First-principles data

compound	symmetry	case	method	volume [Å³/atom]	observed
MnP-type platinum monogermanide	Pnma	-	PBEsol	16.2	volume = 16.08 Å³/atom (diffraction)
tetragonal CuLiNaPS4	I-4	-0.8% biaxial strain parallel to (001)	r²SCAN+D3(BJ)	19.0	-
tetragonal ordered Ti0.5Zr0.5WSi	I4mm	-	LDA	15.9	-
HgSc2Se2Te2	C2	-	PBEsol	31.6	-